Computed values

Within r²SCAN+D3(BJ)-ATM, Ge substituting for Ga in Ga2Se2Te (I41md) (1 in 16) is found to have a M_tot per cell of 1 μB and a maximum atom-resolved spin moment of 0.209 μB.
Within hybrid DFT (HSE06), orthorhombic MgGeN2 (Pna21) is found to have an a-axis length of 5.493 Å, a lattice parameter b of 6.598 Å and a lattice parameter c of 5.163 Å. Measurements on it find a = 5.494, b = 6.611, c = 5.166 Å (wurtzite-derived orthorhombic, powder, on the paper's own axes).
Within r²SCAN+SOC, Hf substituting for Nb (site 3 of 3) in Ti2Nb4N3 (Cm) (1 in 12) is found to have an average DOS within approximately ±0.4 eV of the Fermi level of 0.408 states/eV per atom.
Within WC, the Pt2NiZn (100) surface (I4/mmm, tetragonal) (3.9 Å thick) is found to have an average DOS within approximately ±0.2 eV of the Fermi level of 1.167 states/eV per atom, a near-E_F spin polarization of -38.20 % and a maximum atom-resolved spin moment of 0.470 μB.
The (110) surface of SrLa2Ag (P4mm) (5.3 Å film) was studied in HSE03 (remark: doubtful), where its electron work function equals 2.5 eV.
An O_{i}⁰ center in Ba3As2P (P-62m, hexagonal) (36-atom supercell, referenced to the pure elements) was studied in DFT (r2SCAN), where its formation energy E_f equals -3.3 eV.
CrPO5 (P4/n, tetragonal) was studied in rVV10, where its Hill shear modulus equals 39.40 GPa, its Hill Young's modulus E_H equals 93.06 GPa, its elastic stiffness c11 equals 184.3 GPa, its elastic stiffness c12 equals 42.31 GPa, its elastic stiffness c13 equals 25.80 GPa and its elastic stiffness c33 equals 32.25 GPa.
the NbRh8 (100) surface (I4/mmm, tetragonal) (8.1 Å thick) was studied in hybrid DFT (HSE06), where its average DOS within approximately ±0.2 eV of the Fermi level equals 0.854 states/eV per atom.
An Al_{Fe} center (next to 4 Fe, 4 Ni and 4 Pt) in Fe3CoPt2Ni2 (Pmmm, orthorhombic) (1/12 substitution) was studied in DFT (PBEsol), where its average DOS within approximately ±0.4 eV of the Fermi level equals 0.838 states/eV per atom, its near-E_F spin polarization equals -38.03 %, its M_tot per cell equals 44.82 μB and its maximum atom-resolved spin moment equals 2.854 μB.
Sr2Ca2SbBiO (I4mm, tetragonal) was studied in r²SCAN+rVV10, where its electron effective mass m* equals 0.20 m₀.
Within hybrid DFT (HSE06), the (001) surface of BaCuAs (P213) (6.6 Å film) is found to have an average nearest-neighbor distance of 2.591 Å, a film thickness measured between the outermost atomic centers of 5.174 Å and a shortest interatomic distance of 2.286 Å.
RhPt3Sb8 (R-3, rhombohedral) was studied in SOGGA, where its atomic volume equals 22 Å^3/atom.
Within r²SCAN+D4, a Vac_{In}⁰ center in InGaAl2P4 (P-4m2, tetragonal) (32-atom supercell, referenced to the pure elements) is found to have a formation energy E_f of 4.7 eV.
Within mTASK, Cd3Se2Te (Fdd2, orthorhombic) is found to have a calculated E_g of 2.0 eV.
the AgSnInSe3 (010) surface (Cmcm, orthorhombic) (13.4 Å thick) was studied in HISS, where its calculated minimum direct band gap equals 1.925 eV.
A Ta_{W} center in WAl5 (P6_322, hexagonal) (1/6 substitution) was studied in SCAN+rVV10 (remark: doubtful: it includes the strain energy of another functional's geometry), where its energy of substitution equals -0.3 eV.